Computed values

Crystal  Symmetry  System  expt.  Functional  Remark  Result
tetragonal Ca$_{12}$Al$_{14}$O$_{33}$  I$\bar{4}$  -  -  vdW-DF-cx  without LO-TO splitting  maximum zone-center phonon frequency (no LO-TO splitting) 913 1/cm
KLuW2O8  C2/c  -  -  DFT-HSE06  -  calculated direct band gap 5.18 eV
tetragonal CaWO$_4$  I4$_1$/a  -  -  revPBE+D3  the highest of several in any direction  LO phonon frequency at Γ 878 1/cm
monoclinic Li$_2$In$_2$SiS$_6$  Cc  on the r2SCAN structure  band gap 3.61 eV (powder)  PBE0  -  calculated direct band gap 3.96 eV
orthorhombic La$_2$S$_3$  Pnma  -  volume 25.78 Å³/atom (diffraction)  vdW-DF2  -  volume 27 Å^3/atom
NaSmP2S6  P21/c  -  -  DFT-HSE06  -  heat of formation -1.0 eV/atom
YbAs  Fm-3m  -  C44 47 GPa (NaCl structure, single crystal, Brillouin scattering)  BLYP  -  C$_{33}$ 118 GPa; C$_{44}$ 17.1 GPa; C$_{66}$ 17.1 GPa
monoclinic Na$_2$CdSnS$_4$  C2  -  -  r2SCAN+D3  -  heat of formation -1.0 eV/atom